Simulation summary

IrCoNi₂Al₄ (Pmmm) / GGA-PBEsol / lattice constant a: 2.897 Å / lattice constant b: 5.774 Å / lattice constant c: 5.775 Å / density: 8.188 g/cm³ / mean distance to the nearest neighbour: 2.480 Å
ordered Sc₀.₅Al₀.₅N (P4/mmm), -0.8% biaxial strain in the (110) plane / GGA-PBEsol / lattice constant a: 3.032 Å / lattice constant c: 4.281 Å / density: 4.218 g/cm³ / mean distance to the nearest neighbour: 2.130 Å / shortest distance from Sc to its first shell of neighbours: 2.130 Å / longest distance from Sc to its first shell of neighbours: 2.158 Å
Al5GaP6 (P31m), -0.8% biaxial strain in the (0001) plane / GGA-PBE / lattice constant a: 6.678 Å / lattice constant c: 6.410 Å / density: 2.619 g/cm³ / mean distance to the nearest neighbour: 2.370 Å / shortest distance from P to its first shell of neighbours: 2.368 Å / longest distance from P to its first shell of neighbours: 2.393 Å
GeSi₂O₆ (C2), -1.5% biaxial strain in the (100) plane / GGA-PBE / lattice constant a: 8.884 Å / lattice constant b: 4.924 Å / lattice constant c: 5.502 Å / density: 3.102 g/cm³ / mean distance to the nearest neighbour: 1.655 Å / shortest distance from Si to its first shell of neighbours: 1.637 Å
ordered MoS₁.₅Te₀.₅ (P3m1), -1.5% biaxial strain in the (0001) plane / r²SCAN+D3(BJ) / lattice constant a: 3.206 Å / lattice constant c: 12.83 Å / density: 6.044 g/cm³ / mean distance to the nearest neighbour: 2.450 Å / shortest distance from Mo to its first shell of neighbours: 2.390 Å / longest distance from Mo to its first shell of neighbours: 2.693 Å
Ba₂TiPbO₆ (Fm-3m) / GGA-PBEsol / lattice constant a: 8.257 Å / density: 7.384 g/cm³ / mean distance to the nearest neighbour: 2.175 Å / shortest distance from O to its first shell of neighbours: 1.964 Å / longest distance from O to its first shell of neighbours: 2.164 Å
ordered Cd₀.₅Zn₂.₅Sb₂ (P-42m) / GGA-PBEsol / lattice constant a: 6.450 Å / lattice constant c: 6.084 Å / density: 6.077 g/cm³ / mean distance to the nearest neighbour: 2.706 Å
Fe (I4/mmm), +2.4% biaxial strain in the (001) plane / GGA-PBE / lattice constant a: 2.475 Å / lattice constant c: 3.619 Å / density: 8.365 g/cm³ / mean distance to the nearest neighbour: 2.475 Å / shortest distance from Fe to its first shell of neighbours: 2.475 Å / longest distance from Fe to its first shell of neighbours: 2.517 Å; vs expt.: unstrained Fe (cubic): density 7.87 g/cm³
Mg₂Pb (Fm-3m) / GGA-PBE / lattice constant a: 6.914 Å / density: 5.140 g/cm³ / mean distance to the nearest neighbour: 2.994 Å / shortest distance from Pb to its first shell of neighbours: 2.994 Å / longest distance from Pb to its first shell of neighbours: 2.994 Å; vs expt.: a = 6.8 Å (CaF2 type), density 5.1 g/cm³ (antifluorite)
BaLaCo₂O₆ (P4/mmm), spins ferromagnetic / GGA-PBEsol / lattice constant a: 3.861 Å / lattice constant c: 7.574 Å / density: 7.209 g/cm³ / mean distance to the nearest neighbour: 2.064 Å; vs expt.: BaLaCo2O6 (P4/mmm): a = 3.9, c = 7.716 Å (X-ray powder diffraction)
Sn2Ge2SSe3 (Pm), +2.4% uniaxial strain along [100] / rev-vdW-DF2 / lattice constant a: 4.472 Å / lattice constant b: 3.976 Å / lattice constant c: 11.32 Å / density: 5.375 g/cm³ / mean distance to the nearest neighbour: 2.604 Å / shortest distance from Ge to its first shell of neighbours: 2.445 Å
alpha-MoSi₂ (I4/mmm), +2.4% uniaxial strain along [001] / GGA-PBE / lattice constant a: 3.204 Å / lattice constant c: 8.063 Å / density: 6.103 g/cm³ / mean distance to the nearest neighbour: 2.625 Å / shortest distance from Mo to its first shell of neighbours: 2.625 Å / longest distance from Mo to its first shell of neighbours: 2.706 Å; vs expt.: unstrained MoSi2 (C11, tetragonal, I4/mmm): density 6.24 g/cm³ (X-ray); unstrained MoSi2 (C11b, I4/mmm): a = 3.19, c = 7.83 Å
H₄MnO₂BrCl (Cm) / GGA-PBE / lattice constant a: 8.388 Å / lattice constant b: 8.827 Å / lattice constant c: 3.857 Å / density: 2.494 g/cm³ / mean distance to the nearest neighbour: 1.410 Å / β of the conventional cell: 105.8 °
ordered In₀.₅GaAl₀.₅Se₃ (R3), +0.8% biaxial strain in the (0001) plane / GGA-PBEsol / lattice constant a: 6.613 Å / lattice constant c: 17.60 Å / density: 5.642 g/cm³ / mean distance to the nearest neighbour: 2.551 Å / shortest distance from Se to its first shell of neighbours: 2.530 Å / longest distance from Se to its first shell of neighbours: 2.850 Å
LiAsF₆ (R-3) / GGA-PBEsol (remark: doubtful) / lattice constant a: 5.072 Å; vs expt.: a = 5.016, c = 13.028 Å (powder XRD)
RuO4 (C2/c), +0.75% biaxial strain in the (100) plane / r²SCAN+D3(BJ) / lattice constant a: 9.121 Å / lattice constant b: 4.339 Å / lattice constant c: 8.333 Å / density: 3.728 g/cm³ / mean distance to the nearest neighbour: 1.688 Å / shortest distance from Ru to its first shell of neighbours: 1.688 Å; vs expt.: unstrained RuO4 (monoclinic, C2/c): density 3.29 g/cm³ (relative density)